Calculations on Li3Zn in I4/mmm with PBEsol yield a V/N of 15.9 Å³ per atom. Calculations on TlReS4 in I41/amd (at 3 GPa) with PBEsol yield a calculated minimum direct band gap of 0.734 eV. Calculations on BaSr2O3 in P-3m1 (-2% uniaxial strain along [0001]) with SevenNet-l3i5 (machine-learned potential) (remark: without LO-TO splitting) yield a highest phonon wavenumber at q = 0 (without LO–TO splitting) of 400 cm^-1. As measured, AlSb (F-43m) has a highest zone-centre phonon of 319 cm⁻¹ (infrared reststrahlen reflectivity). With MACE-MPA-0 (machine-learned potential), we obtain for AlSb (remark: without LO-TO splitting) a highest phonon wavenumber at q = 0 (without LO–TO splitting) of 275 cm^-1. Calculations on Fe2OSe in R-3m with revPBE (remark: not the ground state) yield a calculated band gap of 0.00 eV. With PBEsol, we obtain for MgCd5Se6 in P3m1 a V/N of 27.8 Å³ per atom. With MACE-MPA-0 (machine-learned potential), we obtain for RuCoNi2Ge4 in Pm (+1.5% biaxial strain in the (001) plane) an energy difference ΔE with respect to the unstrained lattice of 4.564 meV/atom and an average in-plane stress (σxx + σyy)/2 (tensile > 0) of 3.358 GPa. With PBEsol, we obtain for Fe3Co6InAl2 in Immm (-3.6% biaxial strain in the (001) plane, other dimensions held) a total magnetic moment per atom of 1.23 Bohr magnetons per atom. Experiment gives WSi2 (I4/mmm) a highest zone-centre phonon of 450 cm⁻¹ (film, Raman scattering). With PBE, we obtain for tetragonal WSi2 in I4/mmm (-3.6% uniaxial strain along [001], other dimensions held) (remark: without LO-TO splitting) a highest phonon wavenumber at q = 0 (without LO–TO splitting) of 494 cm^-1. Calculations on NbTa2C2Si in P-3m1 with MACE-MPA-0 (machine-learned potential) yield a modulus of rigidity (Hill average) of 63.70 GPa, an aggregate Young's modulus Y (VRH) of 170.9 GPa, a C11 of 298.3 GPa, a C12 of 121.0 GPa, a C13 of 140.9 GPa and a C33 of 222.7 GPa. Calculations on RuFe3C4 in R3 (+2.25% shear strain between [11-20] and [1-100]) with PET-MAD-S 1.6 (machine-learned potential) yield an energy difference ΔE with respect to the unstrained lattice of 1.557 meV/atom and a σ_shear of 2.564 GPa. Calculations on ScSbSe3 in R3m with HSE06 yield a calculated band gap of 1.10 eV. With MACE-MPA-0 (machine-learned potential), we obtain for W2MoSi6 in I4/mmm a V/N of 13.5 Å³ per atom. With LDA, we obtain for CSi5 in P-6m2 a near-Fermi-level density of states (DOS, window half-width ≈ 0.4 eV) of 0.131 states/eV per atom. Calculations on Ag3CuNi2Sn2 in P-4m2 (+1.6% uniaxial strain along [100]) with BLYP yield a near-Fermi-level density of states (DOS, window half-width ≈ 0.2 eV) of 0.446 states/eV per atom. In the lab, Si0.5Ge0.5 (alloy, amorphous) shows an optical gap of 1.45 eV (film, hydrogenated a-Si,Ge:H, about 50 at.% Ge, glow discharge, Tauc plot). Calculations on SiGe in Pnma (+3% uniaxial strain along [010], other dimensions held) with PBE0 yield a calculated band gap of 1.22 eV.